Formula	Symmetry	Case	Theory	Remark	Result	observed
trigonal Ge3SSe2	P-3m1	-	PET-MAD-S 1.6 (machine-learned potential)	-	elastic constant C44 55.10 GPa; Poisson's ratio (Hill average) 0.239; longitudinal speed of sound in a polycrystal 4.492 km/s; transverse speed of sound in a polycrystal 2.629 km/s; elastic Debye temperature 311.8 K	-
rhombohedral InScAl2N4	R-3m	-	PET-OMat-S (machine-learned potential)	-	elastic constant C44 123.1 GPa	-
trigonal RuIrCo	P3m1	-	PET-OMat-S (machine-learned potential)	-	elastic constant C44 138.1 GPa	-
trigonal MgCo3O4	P3m1	-	rigid-ion Morse (force field)	-	elastic constant C44 39.93 GPa	-
rhombohedral MgCd4O5	R3m	-	MACE-MPA-0 (machine-learned potential)	-	elastic constant C44 16.25 GPa	-
Pd	Fm-3m	-	GGA-PBEsol	-	elastic constant C44 76.65 GPa; Poisson's ratio (Hill average) 0.380; longitudinal speed of sound in a polycrystal 4.769 km/s; transverse speed of sound in a polycrystal 2.097 km/s; elastic Debye temperature 288.4 K	C44 = 71.2 GPa (single crystal), Poisson's ratio = 0.39 (fcc, 298 K, annealed), longitudinal speed of sound = 4.54 km/s (fcc, 293 K), transverse speed of sound = 1.9 km/s (fcc), Debye temperature = 275 K
rhombohedral Ga6AlP3As4	R3m	-	SevenNet-l3i5 (machine-learned potential)	-	elastic constant C44 29.05 GPa	-
hexagonal Ta2VN3	P-6	-	MACE-MPA-0 (machine-learned potential)	-	elastic constant C44 76.49 GPa; Poisson's ratio (Hill average) 0.372; longitudinal speed of sound in a polycrystal 5.276 km/s; transverse speed of sound in a polycrystal 2.382 km/s; elastic Debye temperature 365.4 K	-
ZrTaInC	P-6m2	-	PET-OMat-S (machine-learned potential)	-	elastic constant C44 83.39 GPa; Poisson's ratio (Hill average) 0.249; longitudinal speed of sound in a polycrystal 5.021 km/s; transverse speed of sound in a polycrystal 2.901 km/s; elastic Debye temperature 372.8 K	-
wurtzite InN	P63mc	-	PBE+D3(BJ)	-	elastic constant C44 45.58 GPa; Poisson's ratio (Hill average) 0.321; Vickers hardness (empirical estimate) 7.801 GPa; longitudinal speed of sound in a polycrystal 5.407 km/s; transverse speed of sound in a polycrystal 2.776 km/s; elastic Debye temperature 367.7 K	Vickers hardness = 11.2 GPa, Debye temperature = 660 K (298 K); InN (P63mc): C44 = 55 GPa (film, grazing-incidence inelastic x-ray scattering)
hexagonal GaBNSb	P-6m2	keeping the AlBNSb lattice	PBE+D3(BJ)	-	elastic constant C44 11.58 GPa	-
In2PSb	P3m1	-	GGA-PBEsol	-	elastic constant C44 19.25 GPa; Poisson's ratio (Hill average) 0.304; Vickers hardness (empirical estimate) 3.480 GPa; longitudinal speed of sound in a polycrystal 3.955 km/s; transverse speed of sound in a polycrystal 2.099 km/s; elastic Debye temperature 223.9 K	-
tetragonal PNbS4	I-4	-	MACE-MPA-0 (machine-learned potential)	-	elastic constant C44 6.36 GPa; Poisson's ratio (Hill average) 0.297; longitudinal speed of sound in a polycrystal 2.142 km/s; transverse speed of sound in a polycrystal 1.151 km/s; elastic Debye temperature 128.0 K	-
tetragonal Pb3SnSe4	P4/mmm	-	GGA-PBE	doubtful	elastic constant C44 14.53 GPa; Poisson's ratio (Hill average) 0.271; longitudinal speed of sound in a polycrystal 3.274 km/s; transverse speed of sound in a polycrystal 1.834 km/s; elastic Debye temperature 196.7 K	-
tetragonal Cs2AgBiCl6	P4/mmm	-	MACE-MPA-0 (machine-learned potential)	-	elastic constant C44 2.35 GPa; Poisson's ratio (Hill average) 0.319	-
Ga5AlP5Sb	P3m1	-	GFN1-xTB (tight binding)	-	elastic constant C44 25.51 GPa	-
trigonal InGaAlP3	P3m1	keeping the InGaAlAs3 lattice	SevenNet-0 (machine-learned potential)	-	elastic constant C44 29.07 GPa; Poisson's ratio (Hill average) 0.157; longitudinal speed of sound in a polycrystal 4.821 km/s; transverse speed of sound in a polycrystal 3.075 km/s; elastic Debye temperature 341.6 K	-
rhombohedral InAl4N5	R3m	-	SevenNet-0 (machine-learned potential)	-	elastic constant C44 72.53 GPa; Poisson's ratio (Hill average) 0.298; Vickers hardness (empirical estimate) 13.16 GPa; longitudinal speed of sound in a polycrystal 8.521 km/s; transverse speed of sound in a polycrystal 4.574 km/s; elastic Debye temperature 670.3 K	-
hexagonal CdIn2SnO6	P-6m2	-	MACE-MPA-0 (machine-learned potential)	-	elastic constant C44 34.24 GPa; Poisson's ratio (Hill average) 0.414	-
tetragonal In2AsSb	P-4m2	-	PBEsol+D3(BJ)+SOC	doubtful	elastic constant C44 28.76 GPa; Poisson's ratio (Hill average) 0.317; Vickers hardness (empirical estimate) 3.329 GPa; longitudinal speed of sound in a polycrystal 3.756 km/s; transverse speed of sound in a polycrystal 1.943 km/s; elastic Debye temperature 207.7 K	-
rhombohedral MgCd2Zn2O5	R3m	-	MACE-MPA-0 (machine-learned potential)	-	elastic constant C44 18.60 GPa	-
tetragonal Ag6InSn	P4/mmm	-	PET-OMat-S (machine-learned potential)	-	elastic constant C44 23.39 GPa	-
cubic ZrN	Fm-3m	keeping the InN lattice	LDA	-	elastic constant C44 122.0 GPa; Poisson's ratio (Hill average) 0.230; longitudinal speed of sound in a polycrystal 7.688 km/s; transverse speed of sound in a polycrystal 4.554 km/s; elastic Debye temperature 651.2 K	unstrained ZrN (B1, Fm-3m): Debye temperature = 515 K (calorimetric, computed per mole of metal atoms only, low-temperature specific heat); unstrained ZrN (Fm-3m): Poisson's ratio = 0.26; unstrained ZrN (rock salt, Fm-3m): C44 = 138 GPa
tetragonal RuCoPtIr	P4mm	-	SevenNet-0 (machine-learned potential)	-	elastic constant C44 33.84 GPa; Poisson's ratio (Hill average) 0.378; longitudinal speed of sound in a polycrystal 3.698 km/s; transverse speed of sound in a polycrystal 1.640 km/s; elastic Debye temperature 227.5 K	-
Na2Al2SiSn	P4mm	-	PET-OMat-S (machine-learned potential)	-	elastic constant C44 18.07 GPa	-
cubic PtZn2	Fm-3m	-	GGA-PBEsol	-	elastic constant C44 27.90 GPa; Poisson's ratio (Hill average) 0.430; longitudinal speed of sound in a polycrystal 3.726 km/s; transverse speed of sound in a polycrystal 1.307 km/s; elastic Debye temperature 172.0 K	-
rhombohedral V2MnCoAs2	R3m	-	MACE-MPA-0 (machine-learned potential)	-	elastic constant C44 51.83 GPa	-
tetragonal HfNbCN	P4/mmm	-	PET-MAD-S 1.6 (machine-learned potential)	-	elastic constant C44 103.2 GPa	-
hexagonal TiMoCo4	P-6m2	-	EAM (force field)	-	elastic constant C44 45.03 GPa	-
tetragonal LuSi2NbO8	I-4m2	-	MACE-MPA-0+D3(BJ) (machine-learned potential)	-	elastic constant C44 88.00 GPa; Poisson's ratio (Hill average) 0.306; longitudinal speed of sound in a polycrystal 7.686 km/s; transverse speed of sound in a polycrystal 4.064 km/s; elastic Debye temperature 608.3 K	-
B1 ScSe	-	-	GGA-PBE	-	elastic constant C44 21.43 GPa	-
tetragonal IrCuAl4	P4/mmm	-	PET-OMAD-S (machine-learned potential)	-	elastic constant C44 50.91 GPa	-